Calculated properties

Calculations on ScGaO$_{3}$ (scandium gallium oxide) [P6$_{3}$/mmc] (+2% uniaxial strain along [0001]) with MACE-MPA-0 (machine-learned potential) yield a total energy per atom referenced to zero strain of 2.193 meV/atom and a tension-positive uniaxial stress of 3.088 GPa.

With r²SCAN, we obtain for intermetallic ZrNiAl [P$\bar{6}$2m] a DOS near E$_{F}$ (about ±0.2 eV) of 0.476 states/eV per atom.

With r²SCAN+rVV10, we obtain for KZnSb (potassium zinc antimonide) [P6$_{3}$mc] a calculated E$_{g}$ of 0.6 eV.

With GGA-PBEsol, we obtain for LiSbO$_{2}$ [R$\bar{3}$m] a calculated minimum direct band gap of 1.119 eV.

With HSE, we obtain for ordered MnS$_{0.5}$Se$_{0.5}$ [C222] (+3.38% shear strain between [001] and [100]) a calculated E$_{g}$ of 3.0 eV.

Calculations on K$_{3}$MnCo$_{2}$F$_{9}$ (potassium manganese cobalt fluoride) [P6$_{3}$/mmc] with PBE+U yield a length of lattice vector a of 5.962 Å and a cell length c of 14.82 Å.

With GGA-PBE, we obtain for Fe [I4/mmm] a length of lattice vector a of 2.431 Å, a cell length c of 3.702 Å, a D$_{calc}$ of 8.481 g/cc, a mean NN distance of 2.431 Å, a distance from iron to the closest atom in its first coordination shell of 2.431 Å and a first-shell Fe bond distance (max.) of 2.526 Å. In experiments on Fe (Fe I, Im-3m), the density is 7.84 g/cm³.

With r²SCAN+rVV10, we obtain for Sc$_{6}$AlN$_{7}$ (scandium aluminum nitride) [C2/m] a calculated minimum direct band gap of 1.085 eV.

Calculations on intermetallic LiMg$_{2}$Hg [Fm$\bar{3}$m] with r²SCAN yield a calculated E$_{g}$ of 0.0 eV.

Calculations on Bi$_{2}$O$_{2}$Se [I4/mmm] (+1.5% uniaxial strain along [001], other dimensions held) with HSEsol yield a calculated E$_{g}$ of 1.0 eV.

Calculations on Fe5NiO8 [R-3m] (+1% biaxial strain in the (0001) plane) with GGA-PBE (remark: not the ground state; doubtful) yield a magnetic moment of 1.7 μ_B/atom.

Calculations on Mg$_{3}$PAs [Pmm2] (+3% biaxial strain in the (001) plane) with GGA-PBEsol yield a first-shell P bond distance (max.) of 2.684 Å and a lattice strain Δd/d$_{0}$ of the (001) planes of -1.646 %.

Calculations on PbTe (lead telluride) [Fm$\bar{3}$m] with GGA-PBEsol yield an average volume per atom of 33 Å3/atom. In the lab, it shows a volume of 33.36 Å³/atom (120 K, diffraction).

Calculations on ordered KTa$_{0.5}$Nb$_{0.5}$S$_{3}$ [Fm$\bar{3}$m] with r²SCAN yield a calculated E$_{g}$ of 0.0 eV.

Calculations on ordered Hf$_{0.25}$Zr$_{0.75}$ [Pmmm] with GGA-PBE yield a D$_{calc}$ of 8.137 g/cc, a mean NN distance of 3.162 Å, a length of lattice vector a of 3.193 Å, a unit-cell edge length b of 4.513 Å, a cell length c of 6.402 Å and an average Zr-site bond length (12 nearest neighbors) of 3.199 Å.

Calculations on ZrMg2 [Fd-3m] (on the lattice of CeMg2) with GGA-PBEsol yield a DOS near E$_{F}$ (about ±0.2 eV) of 1.905 states/eV per atom.

Calculations on RbPb$_{2}$I$_{5}$ (rubidium lead iodide) [I4/mcm] with PET-MAD-S 1.6 (machine-learned potential) yield a heat of formation of -1.1 eV per atom.

With MACE-MPA-0 (machine-learned potential), we obtain for Hf$_{4}$Co$_{7}$Ge$_{6}$ (hafnium cobalt germanide) [Im$\bar{3}$m] an average volume per atom of 14 Å3/atom.

With rev-vdW-DF2, we obtain for VReS₃Se [P3m1] a magnetic moment of 0.1 μ_B/atom.

With r²SCAN0, we obtain for ordered Cd$_{0.4}$Hg$_{0.4}$Zn$_{0.2}$Se [Imm2] (on the lattice of Cd2Hg2ZnS5) a calculated E$_{g}$ of 2.1 eV.

Calculations on intermetallic AlMoCo$_{6}$ [P4/mmm] with PET-OMat-S (machine-learned potential) yield a B$_{0}$ of 186 GPa.

Calculations on intermetallic RhCoCuNi [C2] with AM05 yield a DOS near E$_{F}$ (about ±0.4 eV) of 1.333 states/eV per atom, a DOS spin polarization near E$_{F}$ of -46.98 % and a highest spin magnetic moment among all atomic sites of 1.853 μB.

Calculations on ZrNb$_{2}$TaSi$_{8}$ (zirconium niobium tantalum silicide) [C222] with GGA-PBE yield a heat of formation of -0.5 eV per atom.

Calculations on intermetallic TaWAl$_{10}$ [P312] with GGA-PBE yield a calculated E$_{g}$ of 0.0 eV.